When the (100) surface of RbMnSe2 in I-4m2 (7.9 Å film) is calculated with LDA, the calculated E_gap is 0.00 eV.

We ran HSE12s on ordered Ba0.5Ca0.5Ni2Ge in P-6m2 and found that its calculated E_gap is 0.00 eV.

When the (0001) surface of MgCu2Zn4 in R-3m (12.4 Å film) is calculated with HSE, the calculated E_gap is 0.00 eV.

When a 2D slab of Cu2 Mo1 Se4 in I-42m (4L) is calculated with HSE, the calculated E_gap is 1.65 eV.

When the (11-20) surface of ZrPtGe in P63mc (4.3 Å film) is calculated with HSE, the calculated E_gap is 0.00 eV.

When Pd2 Ti1 Zn3 (110) in P4mm (4.5 Å thick film) is calculated with HSE, the calculated E_gap is 0.00 eV.

We ran HSE12s on As1 Ba2 Hg1 Sb1 (010) in P21/m (14.1 Å thick film) and found that its calculated E_gap is 1.18 eV.

As measured, In3Al2P5 (alloy, P63mc) has a band gap of 2.23 eV (nanostructure, 300 K, photoluminescence). We ran HSE on the (100) surface of In3Al2P5 in C2/m (16.2 Å film) and found that its calculated E_gap is 0.00 eV.